TaRhNi$_4$ intermetallic [F-43m], (111) biaxial strain, ε = -2% by HSE06 => volume 11.6 Å^3/atom
Hf$_5$Al intermetallic [P-62m] by r2SCAN => electronic density of states near the Fermi level (within about 0.2 eV) 0.615 states/eV per atom
lithium potassium fluoride (LiK$_2$F$_6$) [P-62m] by PBEsol+D3(BJ) (remark: doubtful: it includes the strain energy of another functional's geometry) => formation enthalpy -1.65 eV atom⁻¹
C3H9ClSi [P21/m], +3% biaxial strain in the (100) plane by HSE06+D3 (remark: doubtful) => directionally averaged hole effective mass (harmonic mean) 2.496 mₑ
Au2 Br6 Te1 [R-3] by r²SCAN+D3(BJ) => volume 29.3 Å^3/atom
C$_{10}$H$_{10}$Fe [P2$_1$/c], at 1 GPa by r²SCAN+D3(BJ) => lowest ω$_{opt}$(Γ) (< 0 if imaginary) 51.47 1/cm
indium aluminum phosphide (InAl$_3$P$_4$) [Amm2] by HSE06 => calculated electronic band gap 2.08 eV
α-PbF2 [Pnma] by PBEsol => volumetric mass density 8.581 g/cm³, mean nearest-neighbour (NN) spacing 2.424 angstrom, unit-cell parameter a 6.408 angstrom, cell length b 3.864 angstrom, lattice parameter c 7.666 angstrom, avg. 1NN shell distance (F site) 2.527 angstrom [observed: density = 8.37 g/cm³ (α, PbCl2 type, X-ray), a = 6.447, b = 3.902, c = 7.651 Å (cotunnite (alpha), powder, 300 K, Pnma setting, x-ray diffraction, on the paper's own axes)]
TiWCoCu intermetallic [Pm] by SevenNet-0 (machine-learned potential) (remark: doubtful: it relaxed to a cell whose proportions differ from the given one's by over 8%) => formation enthalpy -0.12 eV atom⁻¹
tin platinum sulfide (SnPtS$_4$) [P3m1] by PET-OMAD-S+D3(BJ) (machine-learned potential) (remark: doubtful: it relaxed to a cell whose proportions differ from the given one's by over 8%) => C$_{44}$ 20.39 GPa, Poisson's ratio (Hill) 0.280
niobium zirconium nitride (NbZr$_2$N) [Immm] by MACE-MPA-0 (machine-learned potential) => VRH shear modulus G 42.43 GPa, VRH Young's modulus 114.8 GPa, Poisson's ratio (Hill) 0.353, longitudinal sound velocity v$_l$ (polycrystalline) 5.209 km s⁻¹, transverse acoustic velocity v$_T$ in polycrystalline form 2.483 km s⁻¹, Debye temperature (elastic) 320.5 K
tantalum vanadium sulfide (TaVS$_4$) [C2/m] by rVV10 => average nearest-neighbor distance at the 6-coordinate Ta site 2.475 angstrom
Mg4Cu2S5O [C2/m] by PBEsol+DMFT => largest long-lived d-shell local moment in the paramagnetic state 0.000 Bohr magnetons, largest equal-time local magnetic moment of any d shell 0.504 Bohr magnetons, quasiparticle mass enhancement 1.010
cubic ThCs₂I₆ [#225] by MACE-MPA-0 (machine-learned potential) => formation enthalpy -1.61 eV atom⁻¹
AuSnSb [F-43m] by PBEsol => K$_0$ 79 GPa
Cu1 Ga1 O6 Si2 [R3], (0001) biaxial strain, ε = +1% by BLYP => volume 9.8 Å^3/atom
Hf$_5$Pd intermetallic [Cmmm], under uniaxial strain of +1% in the [100] direction, other dimensions fixed by vdW-DF2 => electronic density of states near the Fermi level (within about 0.2 eV) 1.414 states/eV per atom, strain energy per atom 1.238 meV atom⁻¹, uniaxial tensile stress (negative in compression) 1.683 GPa
Co$_5$Ni$_3$ intermetallic [Cmmm], uniaxial [100] strain of +2.25% by WC => total magnetic moment per atom 1.28 μB per atom
Zr$_2$Sn intermetallic [I4/mcm] by PET-OMat-S (machine-learned potential) => K$_0$ 107 GPa
manganese arsenide (MnAs) [P6$_3$/mmc] by PBEsol => volume 14.8 Å^3/atom [observed: MnAs (Pnma): volume = 16.73 Å³/atom (diffraction)]
Cs1 F4 Sb1 [C2] by PBEsol => average electron effective mass 1.40 mₑ
titanium tin niobium selenide (TiSn$_2$NbSe$_8$) [P3m1] by rVV10 => K$_0$ 37 GPa
MgPbSSe [R3m], +2.4% uniaxial strain along [0001] by PBEsol => unit-cell parameter a 3.953 angstrom, lattice parameter c 20.47 angstrom, volumetric mass density 6.159 g/cm³, mean nearest-neighbour (NN) spacing 2.766 angstrom, smallest first-neighbour distance of lead 3.000 angstrom, largest Pb–ligand distance in the first coordination shell 3.003 angstrom
lanthanum nickel aluminum oxide (La$_2$NiAlO$_6$) [R-3] by r²SCAN+rVV10 => calculated electronic band gap 0.00 eV
Cu$_2$Pd$_2$In$_3$Sn intermetallic [Pmm2] by MACE-MPA-0 (machine-learned potential) => volume 18.8 Å^3/atom
strontium barium sulfide (Sr$_4$BaS$_5$) [I4/m] by PET-MAD-S 1.6 (machine-learned potential) => formation enthalpy -2.49 eV atom⁻¹
potassium niobium sulfide (KNbS$_3$) [Pm-3m] by PET-OMat-S (machine-learned potential) => volume 23.4 Å^3/atom
SiO2 [P212121], +2% biaxial strain in the (010) plane, other dimensions held by BEEF-vdW => average electron effective mass 0.56 mₑ [observed: SiO2 (amorphous): electron mass = 0.5 m_e (film, tunnelling effective mass, thermally grown thin oxide, Fowler-Nordheim tunnelling)]
AgCu$_2$Al$_4$ intermetallic [R-3m] by PBEsol => volume 16.3 Å^3/atom
Au1 Cu2 In2 Ni1 Ti2 [P-4m2], constrained to the Zr$_2$AuNiCu$_2$In$_2$ lattice by r2SCAN => electronic density of states near the Fermi level (within about 0.2 eV) 0.345 states/eV per atom
Cs2PuCl6 [P-3m1] by HLE17 (remark: doubtful) => average electron effective mass 2.97 mₑ
indium gallium aluminum nitride (In$_2$GaAlN$_4$) [Imm2], (001) biaxial strain, ε = -1% by r2SCAN => directionally averaged hole effective mass (harmonic mean) 0.720 mₑ, strain energy per atom 1.684 meV atom⁻¹, direction-averaged in-plane stress σ$_{ip}$ (positive for tension) -1.923 GPa